Calculated properties

MgLa3Ce3Sn (space group P-4m2)
functional: MS-PBEl
net magnetic moment: 0.5 μB/atom

MnNi2As (space group P4/mmm), -1.6% biaxial strain in the (001) plane
functional: r2SCAN meta-GGA
net magnetic moment: 0.1 μB/atom

Sr3CuMoO6 (space group C2/c)
functional: DFT (PBEsol)
net magnetic moment: 0.1 μB/atom

MoRuCoAl (space group Pmmm), constrained to the TaRuCoAl lattice
functional: r2SCAN meta-GGA
net magnetic moment: 0.5 μB/atom

Hf2VCr2N5 (space group R3m)
functional: r2SCAN meta-GGA
remark: doubtful
net magnetic moment: 0.2 μB/atom

C6H18Cr2N12 (space group R-3)
functional: TASK
net magnetic moment: 0.2 μB/atom

Ni3Au (space group Pm-3m)
functional: WC
net magnetic moment: 0.4 μB/atom
experimental value: Ni0.75Au0.25 (alloy, Fm-3m): saturation moment per atom = 0.32 μB (quenched solid solution, from saturation magnetisation extrapolated to 0 K)

K2Pd2CoS4 (space group Fmmm), magnetic ordering: ferromagnetic
functional: OFR2
net magnetic moment: 0.1 μB/atom

C10H22MnN4O16P4 (space group P-1), at 7.5 GPa
functional: HSEsol
net magnetic moment: 0.1 μB/atom

Sc4TiAsTe2 (space group P2/m)
functional: HSE06 hybrid DFT
remark: not the ground state
net magnetic moment: 0.4 μB/atom

CsCrSO6 (space group P312), spins parallel
functional: DFT (PBEsol)
net magnetic moment: 0.1 μB/atom

YFeCd5 (space group P4/mmm), -0.8% (110) biaxial strain
functional: DFT (PBEsol)
remark: not the ground state
net magnetic moment: 0.0 μB/atom

CrCoPt6 (space group P4mm)
functional: HSEsol
net magnetic moment: 0.0 μB/atom

VCoCd2 (space group P4/mmm)
functional: DFT (PBEsol)
net magnetic moment: 0.3 μB/atom

UAuSb2 (space group P4/nmm), +1% (001) biaxial strain
functional: HSE06 hybrid DFT
net magnetic moment: 0.0 μB/atom
experimental value: unstrained UAuSb2 (P4/nmm): saturation moment per atom = 0.2 μB (1.9 K, spontaneous magnetization)

Fe2CrCSn (space group P4/mmm)
functional: LDA (VWN)
net magnetic moment: 0.4 μB/atom

VCd3 (space group Pm-3m)
functional: r2SCAN+SOC
net magnetic moment: 0.8 μB/atom

CrCoPt2 (space group P4/mmm)
functional: MGGAC
net magnetic moment: 1.3 μB/atom

CrMnPd6 (space group P4/mmm), on the lattice of CrMnNi6
functional: TPSS
net magnetic moment: 0.7 μB/atom

Np2Pt2Sn (space group P4/mbm)
functional: DFT (PBEsol)
net magnetic moment: 1.5 μB/atom

NbCo4Ag5 (space group P4/mmm)
functional: r2SCAN meta-GGA
net magnetic moment: 0.7 μB/atom

Fe3Pt (space group P2/m)
functional: BEEF-vdW
net magnetic moment: 2.2 μB/atom
experimental value: Fe0.75Pt0.25 (Pm-3m): saturation moment per atom = 2.15 μB

CuRuFeAl (space group F-43m)
functional: DFT (PBEsol)
net magnetic moment: 0.7 μB/atom

Rh3Ni (space group P6_3/mmc)
functional: r2SCAN-L
net magnetic moment: 0.7 μB/atom

HfZrCo2Au2Zn2 (space group P-4m2)
functional: WC
net magnetic moment: 0.2 μB/atom

Cu2ZnVS4 (space group I-4), constrained to the Cu2ZnSnS4 lattice
functional: r2SCAN meta-GGA
net magnetic moment: 0.1 μB/atom

ScIrCoGe (space group F-43m)
functional: SCAN
net magnetic moment: 0.3 μB/atom

CrPt3 (space group P6_3/mmc), UUDD spin arrangement
functional: OFR2
net magnetic moment: 0.0 μB/atom
experimental value: CrPt3 (Pm-3m): net moment = 0.63 μB/atom (from the magnetisation, on an annealed alloy)

CaFeAgSi2 (space group I-4m2)
functional: DFT (PBEsol)
remark: not the ground state
net magnetic moment: 0.4 μB/atom

Mg2VTaN4 (space group P2/m)
functional: HSE06 hybrid DFT
net magnetic moment: 0.0 μB/atom

Fe5Pt4Pd (space group Pmmm)
functional: DFT (PBEsol)
net magnetic moment: 1.6 μB/atom

CrPt2 (space group Cm)
functional: DFT-LDA
remark: doubtful: the run may have ended in a false, metastable or unconverged electronic or spin state
net magnetic moment: 0.0 μB/atom